SrAgIn2Ge (I4mm) by MS-B86bl -> average volume per atom 25.1 Å³ per atom
PtRh (Pmmn) by PBEsol -> average volume per atom 14.3 Å³ per atom
Co3NiRu4 (Im-3m) by HSE06 (remark: doubtful) -> average volume per atom 13.2 Å³ per atom
D022 NbAl3 by HSE06 -> average volume per atom 15.7 Å³ per atom
rock-salt CdS (Fm-3m), +1% strain applied along the [110] axis by PBEsol -> average volume per atom 19.8 Å³ per atom [experimental value: unstrained CdS (F-43m): volume = 24.81 Å³/atom (diffraction)]
Cu2Zn3 (R-3m) by PBEsol -> average volume per atom 12.6 Å³ per atom
NaNO2 (Amm2) by r2SCAN -> average volume per atom 12.8 Å³ per atom [experimental value: NaNO2 (Imm2): volume = 13.92 Å³/atom (diffraction)]
InGa4AlNSb5 (Cm) by PET-OMat-S (machine-learned potential) -> average volume per atom 27.3 Å³ per atom
ordered Cd0.75Zn0.25Se (Amm2) by r²SCANh -> average volume per atom 27.1 Å³ per atom
Rb2ZnCl4 (I4/mmm) by PBEsol+D3(BJ) -> average volume per atom 26.3 Å³ per atom [experimental value: Rb2ZnCl4 (Pnma): volume = 30.66 Å³/atom (diffraction)]
MgCuVO4 (Cmcm) by PET-MAD-S 1.6 (machine-learned potential) -> average volume per atom 10.9 Å³ per atom
Pt4Cu (I4/mmm) by r²SCAN+SOC -> average volume per atom 14.6 Å³ per atom
Mo2GaC MAX phase, under biaxial strain of +1% in the (0001) plane by MACE-MPA-0 (machine-learned potential) -> average volume per atom 13.4 Å³ per atom
ZnSnO3 (R32) by r2SCAN -> average volume per atom 11.4 Å³ per atom
ordered Zn0.25Hg0.75Se0.5Te0.5 (Cmm2) by vdW-DF3-opt1 -> average volume per atom 30.4 Å³ per atom
CdSiN2 (I-42d), under biaxial strain of -2.25% in the (001) plane by PET-OMAD-S (machine-learned potential) -> average volume per atom 11.6 Å³ per atom
CaY2Pt2Au (I4mm) by HSE06 -> average volume per atom 22.1 Å³ per atom
In3AlN3Sb (Cm) by HSE06 -> average volume per atom 17.5 Å³ per atom
BaCu4As2 (Cmmm) by MACE-MPA-0 (machine-learned potential) -> average volume per atom 19.3 Å³ per atom [experimental value: BaCu4As2 (R-3m): volume = 18.09 Å³/atom (diffraction)]
C54 RuAl2 by MACE-MPA-0 (machine-learned potential) -> average volume per atom 13.8 Å³ per atom
CoRuAg (I4mm) by PET-OMat-S (machine-learned potential) -> average volume per atom 14.1 Å³ per atom
Cs2SrF4 (I4/mmm) by PET-MAD-S 1.6 (machine-learned potential) -> average volume per atom 24.0 Å³ per atom
SrCaSn2Te4 (P2/m) by PBEsol -> average volume per atom 32.8 Å³ per atom
RhCuAl (P-3m1) by HSE06 -> average volume per atom 13.0 Å³ per atom